With evGW0@r2SCAN, we obtain for MgV2O6 (space group C2/m) (remark: doubtful: a label or description may not fit the structure that was computed) a calculated minimum direct energy gap of 5.596 eV.
With SCAN, we obtain for Cs2RbGaF6 (space group Fm-3m) a calculated minimum direct energy gap of 7.106 eV.
Calculations on ordered RbCl0.5Br0.5 (space group P4/mmm) with HSE yield a calculated minimum direct energy gap of 5.687 eV.
With mBJ, we obtain for Ba2ZnO3 (space group Immm) a calculated minimum direct energy gap of 2.358 eV.
With PBEsol+D3, we obtain for BeNaAgSiSe4 (space group I-4) (-2.4% uniaxial strain along [110], other dimensions held) a calculated minimum direct energy gap of 1.662 eV.
With B1WC, we obtain for In2AlBAs4 (space group Amm2) (at 4 GPa) a calculated minimum direct energy gap of 0.540 eV.
Calculations on KNa2LaI6 (space group R3) (+1.5% biaxial strain in the (0001) plane) with HSE yield a calculated minimum direct energy gap of 4.588 eV.
Calculations on LiBiS2 (space group R-3m) (-1.5% biaxial strain in the (0001) plane) with evGW@r2SCAN yield a calculated minimum direct energy gap of 2.320 eV.
With GW (G₀W₀@r2SCAN), we obtain for MgPb3Ga4O10 (space group P1) a calculated minimum direct energy gap of 4.370 eV.
With rVV10, we obtain for YTeBr (space group Pmmn) (+2% biaxial strain in the (001) plane) a calculated minimum direct energy gap of 1.505 eV.
With GGA-PBEsol, we obtain for Sr2CN2F2 (space group P-3m1) (+1% uniaxial strain along [1-100], other dimensions held) a calculated minimum direct energy gap of 3.729 eV.
Calculations on wurtzite GaP (space group P63mc) (at 0.5 GPa) with RS-DDH yield a calculated minimum direct energy gap of 2.105 eV. Measurements on GaP (wurtzite, P63mc) find a band gap of 2.13 eV (nanostructure, 4 K).